Simulation summary

LaAlO3 (lanthanum aluminate) in P3m1, lattice parameters set to GdAlO3 values / r²SCANh / calculated smallest direct gap 4.663 eV [expt.: unstrained LaAlO3 (perovskite, R-3c): band gap 5.6 eV]
ordered Ge0.125Si0.875 in R3m, (0001) in-plane biaxial strain of +1.6% / PBE / calculated smallest direct gap 0.914 eV
GaTaC2 in P63mc / PBE / calculated smallest direct gap 1.218 eV
InN (indium nitride) / HSEsol / calculated smallest direct gap 0.653 eV [expt.: band gap 0.7 eV (wurtzite, 298 K, approximate)]
K4ZnAsP in R3m, +3% axial strain along [11-20] at fixed cross-section / PBE0@PBE / calculated smallest direct gap 2.096 eV
HfPtS2Se2 in P3m1 / HSE06@PBE / calculated smallest direct gap 1.861 eV
In3GaSe2S2 in P3m1 / HSE06@PBE / calculated smallest direct gap 1.006 eV
hexagonal tungsten disilicide in P6422 / HSE06 / calculated smallest direct gap 1.125 eV
In3GaS6 in R3, +3% biaxial strain in the (0001) plane / GW (G0W0@PBE) / calculated smallest direct gap 0.799 eV
Rb2LiRhCl6 in P-3m1 / PBE / calculated smallest direct gap 1.755 eV
tetragonal PbTiO3 in P4mm, -0.75% uniaxial strain along [001] / PBE0 / calculated smallest direct gap 4.627 eV
ordered PbSe0.5Te0.5 in R-3m, (0001) in-plane biaxial strain of +1% / revPBE / calculated smallest direct gap 0.701 eV [expt.: unstrained PbSe0.5Te0.5 (alloy, Fm-3m): band gap 0.3 eV (300 K, optical gap)]
K4CdP2 in R-3m / HSE06@PBE / calculated smallest direct gap 1.616 eV
YScGaN3 in P3m1, uniaxially strained by +2% along [11-20] / GW (G0W0@PBE) / calculated smallest direct gap 2.607 eV
Cd3SeTe2 in P3m1 / PBE+D3 / calculated smallest direct gap 0.294 eV
Ga2BiSe4 in P4/nnc / HSEsol / calculated smallest direct gap 2.790 eV